Simulation summary

Sn₂Ti (Fddd, no. 70); r2SCAN+SOC; cell volume per atom 20.9 Å3/atom
NiAuTe₂ (R3̄m, no. 166); GGA-PBEsol; ρ(300 K) 20.9 μΩ-cm
Au₂W₃Ti₃ (R32, no. 155); WC; D(E) averaged from about 0.2 eV below to about 0.2 eV above EF 0.988 states/eV per atom
Al₄NPAs₂ (I4̄, no. 82); r²SCAN; lowest Γ-point phonon frequency excluding acoustic modes (imaginary reported as negative) 133.5 cm^-1; Tr(κL)/3 at 300 K 35.05 W m⁻¹ K⁻¹; lattice thermal conductivity κ⊥ (normal to c) at 300 K 35.60 W m⁻¹ K⁻¹; lattice thermal conductivity κL along c at 300 K 33.97 W m⁻¹ K⁻¹; average lattice thermal conductivity of the isotopically pure crystal at 300 K 35.06 W m⁻¹ K⁻¹
alpha-quartz SiO2 (P3221); rigid-ion Morse (force field); cell volume per atom 12.7 Å3/atom [measured: volume 12.55 Å³/atom (diffraction)]
PtV₃Hf₂ (R3̄m, no. 166); LDA; D(E) averaged from about 0.2 eV below to about 0.2 eV above EF 0.845 states/eV per atom
VRh2Pt (Ama2); HSE; cell volume per atom 13.6 Å3/atom
Al₂AuAg (P4mm, no. 99); GAM (remark: doubtful: it relaxed to a cell whose proportions differ from the given one's by over 8%); cell volume per atom 16.8 Å3/atom
PbSb2O6 (C2/m); vdW-DF2; cell volume per atom 16.5 Å3/atom [measured: PbSb2O6 (P-31m): volume 14.54 Å³/atom (diffraction)]
hcp nickel (P6₃/mmc, no. 194); r2SCAN+rVV10; cell volume per atom 10.4 Å3/atom [measured: Ni (Fm-3m): volume 10.94 Å³/atom (diffraction)]
Ba3SrNb2O9 (P-3m1); HSE; enthalpy of formation -2.99 eV/atom
SrZnC2O6 (R-3); GGA-PBEsol; Debye temperature from elastic constants 418.5 K